Computed values

Q: What does HSE06 give for Ca2Lu2O5 [R-3m]?
A: The atomic volume is 13.8 Å3/atom.

Task: estimate the r²SCAN result for K2Mg4TiF14 (potassium magnesium titanium fluoride) [C2/m].
Answer: atomic volume 12.5 Å3/atom

Task: estimate the r²SCAN result for Na8SiO6 [P63cm].
Answer: atomic volume 13.7 Å3/atom

Q: What does r²SCAN give for intermetallic NiIr3Pt3Ag3 [R-3m]?
A: The atomic volume is 15.1 Å3/atom.

Task: estimate the r²SCAN result for Ba4Ti6O13N [Fmm2].
Answer: atomic volume 12.8 Å3/atom

Q: What does r2SCAN+rVV10 give for Cs2AgYCl6 (cesium silver yttrium chloride) [Fm-3m]?
A: The atomic volume is 30.0 Å3/atom.

Task: estimate the r2SCAN+rVV10 result for Pt2BiSb (platinum bismuth antimonide) [Pmma].
Answer: atomic volume 21.7 Å3/atom

When Er2RhSi3 (P-62c) is measured, the volume is 18.24 Å³/atom (diffraction).
Q: What does r²SCAN give for Er2RhSi3 (erbium rhodium silicide) [Fddd]?
A: The atomic volume is 18.7 Å3/atom.

Q: What does PBEsol give for Na3Ga3(TeO6)(AsO4)2 [P321]?
A: The atomic volume is 12.9 Å3/atom.

Q: What does r²SCAN give for Ag4TeO4(SO4) [Cc]?
A: The atomic volume is 13.7 Å3/atom.

Q: What does r²SCAN give for Mg6Zn5Ga2Sb2O18F2 [I-4]?
A: The atomic volume is 10.9 Å3/atom.

Task: estimate the r²SCAN result for Mg3AsN [R-3c].
Answer: atomic volume 14.9 Å3/atom

Task: estimate the r²SCAN result for intermetallic LiY6Mg22 [Fm-3m].
Answer: atomic volume 24.6 Å3/atom

Task: estimate the r²SCAN result for CuHgBe2InTe5 [P1].
Answer: atomic volume 27.8 Å3/atom

Q: What does r2SCAN+rVV10 give for La4Si3 [I-43d]?
A: The atomic volume is 28.7 Å3/atom.

Task: estimate the HSE06 result for Ge5Si67As6 [Cm].
Answer: atomic volume 20.6 Å3/atom

Q: What does r2SCAN0 give for Er6MnAl5O18 (erbium manganese aluminum oxide) [P21]?
A: The atomic volume is 10.0 Å3/atom.

Task: estimate the OFR2 result for intermetallic HfTiRuIr [Cmcm].
Answer: atomic volume 16.0 Å3/atom

Task: estimate the r²SCAN result for Ba7Ta16TcO48 (barium tantalum technetium oxide) [Cm].
Answer: atomic volume 15.5 Å3/atom

Task: estimate the r2SCAN+rVV10 result for Na6HfSn2S9 (sodium hafnium tin sulfide) [C2/m].
Answer: atomic volume 20.7 Å3/atom

Task: estimate the r²SCAN result for Sr3Ru8Sb8 (strontium ruthenium antimonide) [P4/mmm].
Answer: atomic volume 23.7 Å3/atom

Task: estimate the r²SCAN result for AcZr2N3 [P63mc].
Answer: atomic volume 14.3 Å3/atom

Q: What does HSEsol give for Ba8Bi3AsSe2 [C2]?
A: The atomic volume is 38.1 Å3/atom.

Task: estimate the r2SCAN+rVV10 result for Nb3AsS3 [P63/m].
Answer: atomic volume 20.1 Å3/atom